Calculated properties

The V_Se× defect (site 1 of 4) in W3MoSe8 in No. 187 (cell size N_atoms = 36) was studied in LDA, where its calculated largest energy gap near the Fermi level equals 0.615 eV and its calculated E_gap (HOMO-LUMO) equals 0.615 eV.

Within HSE06@PBE, the V_Cl× defect in strontium nitride chloride (Sr2NCl) in No. 166 (+1% biaxial strain in the (0001) plane, 28-atom supercell) is found to have a calculated largest energy gap near the Fermi level of 0.994 eV, a calculated E_gap (HOMO-LUMO) of 0.909 eV, a net μ_spin per cell of 1 μB and a maximum local spin moment of 0.013 μB.

Within r2SCAN0, Cu2InGaO4 in Pmma is found to have a calculated largest energy gap near the Fermi level of 2.895 eV and a calculated E_gap (HOMO-LUMO) of 2.895 eV.

Within revPBE, Cd2HgZnS4 in No. 156 is found to have a calculated largest energy gap near the Fermi level of 0.624 eV and a calculated E_gap (HOMO-LUMO) of 0.624 eV.

A neutral Se interstitial in MgAl2S2Se2 in I41md (28-atom cell) was studied in RPBE, where its calculated largest energy gap near the Fermi level equals 1.142 eV and its calculated E_gap (HOMO-LUMO) equals 1.142 eV.

Experimentally, undoped NaNO2 (Imm2) has an optical gap of 3.14 eV (single crystal, 298 K, approximate, optical absorption edge). The V_Na× defect in sodium nitrite (NaNO2) in No. 44 (cell size N_atoms = 32) was studied in r²SCAN, where its calculated largest energy gap near the Fermi level equals 1.516 eV and its calculated E_gap (HOMO-LUMO) equals 0.090 eV.

A nanosheet of Bi2Sb2S3Te3 was studied in HSEsol, where its calculated largest energy gap near the Fermi level equals 1.072 eV and its calculated E_gap (HOMO-LUMO) equals 1.072 eV.

Within r²SCAN, Si6Ge5C in Cm is found to have a calculated largest energy gap near the Fermi level of 0.350 eV and a calculated E_gap (HOMO-LUMO) of 0.350 eV.

MgZn5O6 in No. 146 was studied in rSCAN, where its calculated largest energy gap near the Fermi level equals 1.664 eV and its calculated E_gap (HOMO-LUMO) equals 1.664 eV.

In the lab, BiSI (Pnma) shows a band gap of 1.59 eV. Within r2SCAN+D3(BJ), demicheleite-(I) (bismuth sulfoiodide) is found to have a calculated largest energy gap near the Fermi level of 2.154 eV and a calculated E_gap (HOMO-LUMO) of 2.154 eV.

In7PAs6 in R3 was studied in HSEsol, where its calculated largest energy gap near the Fermi level equals 0.399 eV and its calculated E_gap (HOMO-LUMO) equals 0.399 eV.

In the lab, WSeS (P3m1) shows an optical gap of 1.9 eV (film, 1 layer, 0 K, photoluminescence). tungsten sulfoselenide (WSeS) in No. 187 was studied in PBEsol, where its calculated largest energy gap near the Fermi level equals 0.556 eV and its calculated E_gap (HOMO-LUMO) equals 0.556 eV.

The Sn_Pb× defect in Pb2TiSnO6 in No. 38 (cell size N_atoms = 30) was studied in HSE03, where its calculated largest energy gap near the Fermi level equals 2.493 eV and its calculated E_gap (HOMO-LUMO) equals 2.493 eV.

N substituting for C in CaC2-II in C2/c (6.25% N) was studied in BLYP, where its calculated largest energy gap near the Fermi level equals 1.805 eV and its calculated E_gap (HOMO-LUMO) equals 0.000 eV.

SnGe7SSe7 in No. 6 was studied in LDA, where its calculated largest energy gap near the Fermi level equals 0.575 eV and its calculated E_gap (HOMO-LUMO) equals 0.575 eV.

The P_O defect (next to 1 Si) in Mg4SnSiO8 in No. 216 (P doping level: 6.25%) was studied in PBE, where its calculated largest energy gap near the Fermi level equals 0.831 eV and its calculated E_gap (HOMO-LUMO) equals 0.000 eV.